Q: What does GGA-PBEsol give for CaMg2Bi2(11-20) surface (space group P-3m1, No. 164) (4.7 Å film)?
A: The CBM depth below vacuum is 3.31 eV.

Task: estimate the r²SCAN result for zincblende boron monophosphide(110) surface (space group F-43m, No. 216) (8.0 Å film).
Answer: CBM depth below vacuum 5.08 eV

Q: What does r²SCAN give for ZrGeTe4(110) surface (space group Cmc2_1, No. 36) (3.9 Å film)?
A: The CBM depth below vacuum is 3.76 eV.

In the lab, TiO2 (phase not stated) shows an electron affinity of 4.2 eV (approximate, solar cell photoanode).
Task: estimate the GGA-PBE result for titanium(IV) oxide-II(100) surface (9.1 Å film).
Answer: CBM depth below vacuum 5.29 eV

Task: estimate the PBE0 result for a 2D slab of beta-anhydrous magnesium chloride (3 layers).
Answer: CBM depth below vacuum 1.68 eV

Q: What does DFT-LDA give for ordered PbS0.5Se0.5(11-20) surface (space group R-3m, No. 166) (8.6 Å film)?
A: The CBM depth below vacuum is 3.82 eV.

Task: estimate the PBE+D3(BJ) result for a 2D slab of MoSeTe (space group R3m, No. 160) (2 layers) (remark: doubtful).
Answer: CBM depth below vacuum 3.41 eV

Q: What does PBEsol+D3 give for a sheet of MgIn2Se4 (space group R-3m) (2 layers)?
A: The CBM depth below vacuum is 4.78 eV.

Task: estimate the GGA-PBE result for the (110) facet of Li3As (trilithium arsenide) (space group Fm-3m, No. 225) (19.5 Å film).
Answer: CBM depth below vacuum 2.74 eV

Q: What does r²SCAN give for GaAl2As3(010) surface (space group Imm2, No. 44) (18.3 Å film)?
A: The CBM depth below vacuum is 4.12 eV.

Task: estimate the PBE+D3 result for alpha-PbO2-type germanium(IV) oxide(100) surface (space group Pbcn, No. 60) (4.4 Å film).
Answer: CBM depth below vacuum 5.94 eV

Q: What does WC give for MgHgSeTe(11-20) surface (space group R3m, No. 160) (6.7 Å film)?
A: The CBM depth below vacuum is 3.92 eV.

Task: estimate the rSCAN result for ordered Cd0.5Hg0.5Te(11-20) surface (space group P3m1, No. 156) (9.2 Å film).
Answer: CBM depth below vacuum 4.06 eV

Task: estimate the r2SCAN+rVV10 result for a 2D slab of ordered SnS1.5Se0.5 (space group Pmc2_1, No. 26) (2 layers) (remark: doubtful).
Answer: CBM depth below vacuum 5.30 eV

Q: What does PBEsol+D3(BJ) give for ordered Mg0.5Zn0.5O(110) surface (space group P4/mmm, No. 123) (17.0 Å film)?
A: The CBM depth below vacuum is 2.81 eV.

Task: estimate the RPBE result for elemental silicon-III(110) surface (9.4 Å film, hydrogen-capped).
Answer: CBM depth below vacuum 3.92 eV

Task: estimate the DFT-LDA result for a (110) film of GaBi (about 9 Å thick, with As for the outermost Bi).
Answer: CBM depth below vacuum 4.72 eV

Task: estimate the r2SCAN+D3(BJ) result for a (100) surface slab of MgSiO3 (magnesium metasilicate) (about 12 Å thick (on the ordered crystal's own axes)).
Answer: CBM depth below vacuum 2.76 eV

Task: estimate the r2SCAN+rVV10 result for the (010) surface of In3GaP4 (space group Cm) (10.2 Å film).
Answer: CBM depth below vacuum 4.12 eV

Q: What does GGA-PBEsol give for the (010) surface of ZrTiS4 (space group P21/m) (5.5 Å film)?
A: The CBM depth below vacuum is 5.65 eV.

Q: What does HSE give for a 2D slab of CrOCl (chromium(III) oxide chloride)?
A: The CBM depth below vacuum is 4.36 eV.

Measurements on CdTe (F-43m) find an electron affinity of 4.28 eV.
Task: estimate the HSE06@PBE result for the (110) surface of zinc-blende CdTe (space group F-43m) (4.6 Å film).
Answer: CBM depth below vacuum 3.10 eV

Task: estimate the PBE+D3(BJ) result for a 2D slab of CdCl2 (cadmium dichloride) (space group R-3m, No. 166) (2 layers).
Answer: CBM depth below vacuum 4.23 eV

Q: What does HSEsol give for ordered In0.75Ga0.25N(010) surface (space group Cm, No. 8) (5.2 Å film)?
A: The CBM depth below vacuum is 4.58 eV.

When the (110) surface of InSb (F-43m) is measured, the electron affinity is 4.59 eV (single crystal, (110) face, photoelectric threshold minus gap).
Q: What does HSE03 give for zincblende indium monoantimonide(110) surface (18.8 Å film)?
A: The CBM depth below vacuum is 4.13 eV.

Q: What does PBEsol+D3(BJ) give for a 2D slab of Ga8Se5TeS2 (remark: doubtful)?
A: The CBM depth below vacuum is 3.83 eV.

Task: estimate the GGA-PBE result for ordered Sb2Se1.5Te1.5(010) surface (space group C2/m, No. 12) (8.3 Å film).
Answer: CBM depth below vacuum 3.98 eV

Q: What does GGA-PBE give for the (100) facet of YNbO4 (yttrium orthoniobate) (space group P2_1, No. 4) (15.6 Å film)?
A: The CBM depth below vacuum is 3.97 eV.

Task: estimate the GGA-PBE result for ordered Ga0.5Al0.5As(100) surface (space group Pmn2_1, No. 31) (12.2 Å film).
Answer: CBM depth below vacuum 4.11 eV

Task: estimate the SCAN result for GeSi5(11-20) surface (space group P3m1, No. 156) (7.7 Å film, hydrogen-capped).
Answer: CBM depth below vacuum 3.43 eV

Task: estimate the r2SCAN+rVV10 result for TiGeO4(010) surface (space group Cmmm, No. 65) (12.9 Å film).
Answer: CBM depth below vacuum 6.43 eV

Q: What does r2SCAN+D3(BJ) give for a 2D slab of WMoS2Te2 (space group Cm, No. 8) (3 layers)?
A: The CBM depth below vacuum is 3.92 eV.